First-principles data

ScNiC2 in Amm2 | DFT-PBEsol | wavenumber of the lowest-lying optical phonon at the Brillouin zone centre (negative if imaginary) 221.3 cm^-1
GaAl3In2As4P2 in Cm, No. 8, pressurized to 3 GPa | evGW@r²SCAN | computed energy band gap 1.6 eV
ordered Ba0.5Ca0.5As in P-6m2, No. 187 | DFT (LDA) | E_f -1.1 eV atom⁻¹
SrIrFeB2 in I-4m2 | DFT-PBEsol | volume 15 Å³ per atom
Mg2PI in R3m, No. 160 | RPA@r²SCAN | E_f -0.9 eV atom⁻¹
CaAlSiN3 (CASN) in P21, No. 4 | DFT-HSE06 | E_f -1.4 eV atom⁻¹
GaAg3 in Pm-3m, No. 221 | DFT-r2SCAN | second-order elastic constant C44 40.67 GPa | Hill-averaged Poisson ratio 0.393 | longitudinal sound velocity vl (polycrystalline) 3.639 km s⁻¹ | polycrystalline shear wave velocity 1.528 km s⁻¹ | Debye temperature from elastic constants 200.3 K
Sr2CuO3 (distrontium cuprate) in Immm, No. 71, under biaxial strain of +2% in the (010) plane | DFT-HSE06 | volume 15 Å³ per atom [measured: unstrained Sr2CuO3 (Immm): volume = 14.54 Å³/atom (diffraction)]
ordered CdSnSe0.5Te1.5 in R3m, No. 160, lattice parameters set to Pb2Sn2SeTe3 values | DFT-PBEsol (remark: doubtful: the cells may differ in a second way, such as a distortion that only some of them made, so their differences needn't come from the stated change) | DOS within ~0.2 eV of EF 0.102 states/eV per atom
CaSc2Cu3 in P4/mmm | HSE12s | bulk modulus B0 61 GPa
In2HgTe3Se in Cm, No. 8 | DFT-PBEsol | E_f -0.3 eV atom⁻¹
Ru3Ti in Pm-3m, No. 221 | DFT (LDA) | volume 14 Å³ per atom